First-principles data

When HfZrCo2Zn (Imm2) (+0.75% uniaxial strain along [010]) is calculated with PBEsol+DMFT, the calculated band gap Eg is 0.00 eV.
We ran HSE06 on rhombohedral PbHg4Se2Te3 (R3m) and found that its calculated band gap Eg is 0.00 eV.
When YTaN2O (Pmc21) is calculated with MS-B86bl, the calculated band gap Eg is 1.65 eV. In experiments on YTaN2O (alloy, Pnma), the band gap is 2.1 eV (diffuse reflectance).
When tetragonal BaMnGa2Ge (P4/mmm) (ε_biax = +2.4% in the (100) plane) is calculated with HSE06, the calculated band gap Eg is 0.00 eV.
We ran HSE06+D3(BJ) on trigonal VMoSe3Te (P3m1) and found that its calculated band gap Eg is 0.00 eV.
We ran rVV10 on rhombohedral ZnSb2Se (R3m) (remark: doubtful: it relaxed to a cell whose proportions differ from the given one's by over 8%) and found that its calculated band gap Eg is 0.13 eV.
When rhombohedral Pt2Co3 (R-3m) (cell parameters taken from Pt2Cu3) is calculated with HISS, the calculated band gap Eg is 0.00 eV.
We ran PBEsol on cubic Ba2AlBiO6 (Fm-3m) and found that its calculated band gap Eg is 0.00 eV.
We ran HSE06 on cubic Ni4InSn7 (P-43m) and found that its calculated band gap Eg is 0.00 eV.
When β-TeO3 ([0001] axis strained uniaxially by +0.8%) is calculated with LDA, the calculated band gap Eg is 1.18 eV. In experiments on unstrained TeO3 (VF3-type rhombohedral (phase I, beta-TeO3), R-3c), the band gap is 3.25 eV (powder).
When monoclinic Pt3S2SeOTe2 (Cm) is calculated with PBEsol, the calculated band gap Eg is 0.00 eV.
When 2Ha-TaSe2 (uniaxial strain ∥ [1-100]: +1.6%, transverse dimensions constant) is calculated with HSE06+D3(BJ), the calculated band gap Eg is 0.00 eV. Measurements on unstrained TaSe2 (2H, P63/mmc) find a band gap of 0 eV (a metal, no gap).
When orthorhombic Ag2SO4 is calculated with r²SCAN0+SOC, the calculated band gap Eg is 3.94 eV. Experimentally, Ag2SO4 (Fddd) has a band gap of 3.86 eV (orthorhombic, powder, 300 K, UV-vis-NIR diffuse reflectance).
We ran r2SCAN on orthorhombic CdZn4Se4Te (Imm2) and found that its calculated band gap Eg is 1.15 eV.
We ran HSE06 on rhombohedral SrHgC2O6 (R-3) and found that its calculated band gap Eg is 3.73 eV.
We ran HISS on orthorhombic InTaO4 (Cmmm) (cell parameters taken from GaTaO4) and found that its calculated band gap Eg is 5.44 eV.